| Compound | Symmetry | System | Functional | Remark | Result | experiment |
|---|---|---|---|---|---|---|
| Ge3Si3N8 | P-6 | +0.8% biaxial strain in the (11-20) plane | GGA-PBE | - | cell volume per atom 12 Å³ per atom | - |
| Zn2SSe | Cm | +3.6% shear strain between [001] and [010] | HSE06@PBE | - | theoretical Eg 2.7 eV | - |
| BaSrHfZrO6 | Pmmm | - | LDA | doubtful: it includes the strain energy of another functional's geometry | heat of formation -3.7 eV/atom | - |
| AsGa3N4 | P3m1 | on the lattice of InGa3N4 | GGA-PBEsol | - | average nearest-neighbour interatomic distance 1.968 Å; mean As-site bond distance (CN = 4) 2.157 Å | - |
| Ta2Cu | P4/mmm | - | GGA-PBE | without LO-TO splitting | highest-frequency Γ mode without LO–TO splitting 231 1/cm | - |
| PrPtSn | P-62m | - | PET-OMat-S (machine-learned potential) | - | cell volume per atom 24 Å³ per atom | - |
| Mn2CrO4 | Cc | - | r²SCAN | - | max. atomic spin moment ms 4.430 μB | - |
| MnFe3 | C2/m | - | GGA-PBE | doubtful | length of lattice vector a 8.328 Å; lattice parameter b 2.485 Å; unit cell dimension c 4.370 Å; mass density 8.284 g/cm^3; average nearest-neighbour interatomic distance 2.485 Å; interaxial angle β in the conventional cell 99.51 degrees | - |
| YSb5O12 | R-3m | - | MACE-MPA-0 (machine-learned potential) | - | cell volume per atom 14 Å³ per atom | - |
| HfTiSe4 | P-4m2 | - | GGA-PBE | doubtful | density of states N(E) averaged over approximately EF ± 0.2 eV 0.113 states/eV per atom | - |
| NaCl-type SnS | - | - | WC | - | cell volume per atom 24 Å³ per atom | volume 24.39 Å³/atom (diffraction) |
| PtNi3Ge4 | Pm | - | SevenNet-l3i5 (machine-learned potential) | - | lowest zone-centre optic mode frequency (negative when imaginary) 78.95 1/cm | - |
| MoReS4 | - | ultrathin sheet, +2% biaxial strain in its plane | GGA-PBE | - | workfunction 4.4 eV | - |
| Y2O3 | Pbcn | - | r²SCAN | - | length of lattice vector a 8.323 Å; lattice parameter b 5.764 Å; unit cell dimension c 5.879 Å; mass density 5.318 g/cm^3; average nearest-neighbour interatomic distance 2.235 Å | Y2O3 (bcc, Ia-3): density 5.03 g/cm³ |
| Nb2P5 | Pnma | +1% biaxial strain in the (001) plane, other dimensions held | GGA-PBE | - | density of states N(E) averaged over approximately EF ± 0.4 eV 0.364 states/eV per atom; energy relative to the unstrained structure 3.223 meV per atom; mean in-plane normal stress in the tension-positive convention 3.288 GPa | - |
| tetragonal PbTiO3 | P4mm | - | LDA | - | theoretical Eg 1.7 eV | - |
| AlBNP | P3m1 | - | LDA | - | cell volume per atom 11 Å³ per atom | - |
| CoFe | R-3m | - | r2SCAN+rVV10 | - | magnetization M 2.3 μB per atom | Fe0.5Co0.5 (Pm-3m): saturation moment per atom 2.42 μB (magnetization) |
| Ni3Cu3Sn2 | R-3m | - | GGA-PBE | - | theoretical Eg 0.0 eV | - |
| Ti3PtSi4 | Pm | +3% biaxial strain in the (001) plane, other dimensions held | GGA-PBEsol | - | density of states N(E) averaged over approximately EF ± 0.2 eV 0.687 states/eV per atom; energy relative to the unstrained structure 27.50 meV per atom; mean in-plane normal stress in the tension-positive convention 9.638 GPa | - |
| ordered Ge0.75Sn0.25 | P-4m2 | - | GGA-PBE | - | cell volume per atom 27 Å³ per atom | - |
| PtAuHg2Ge2 | R-3m | - | SevenNet-l3i5 (machine-learned potential) | without LO-TO splitting | highest-frequency Γ mode without LO–TO splitting 136 1/cm | - |
| InAl2As3 | C222 | +1.6% uniaxial strain along [010] | GGA-PBEsol | - | cell volume per atom 25 Å³ per atom | - |
| Sr2CdP2 | Ibam | - | GGA-PBE | - | theoretical Eg 1.0 eV | - |
| Ti3SnS8 | - | ultrathin sheet, on the lattice of Zr3SnS8 | HSEsol | - | theoretical smallest valence-to-conduction band gap at the same k-point 0.507 eV | - |
| ordered LiTa0.5Nb0.5S3 | R3 | +2% biaxial strain in the (0001) plane | GGA-PBE | without LO-TO splitting | highest-frequency Γ mode without LO–TO splitting 437 1/cm | - |
| AlInGa4P4As2 | Cm | +2% biaxial strain in the (100) plane | GGA-PBEsol | - | harmonic mean of the directional hole effective masses 0.172 mₑ; energy relative to the unstrained structure 8.981 meV per atom; mean in-plane normal stress in the tension-positive convention 3.201 GPa | - |
| SnBr4 | P2_1/c | at 2 GPa | rev-vdW-DF2 | - | me* 0.45 mₑ | - |
| ordered TiTa0.5Nb0.5Se4 | C2/m | - | SevenNet-0 (machine-learned potential) | - | bulk elastic modulus 49 GPa | - |
| C40 VSi2 | P6222 | - | WC | - | density of states N(E) averaged over approximately EF ± 0.2 eV 0.579 states/eV per atom | - |
| ordered In0.5Ga0.5S0.5Se0.5 | - | ultrathin sheet | HSE06@PBE | doubtful | ionisation energy 6.4 eV | - |
| ordered CoGe0.5Si0.5 | Pmn2_1 | - | MS2 | - | magnetization M 0.2 μB per atom | - |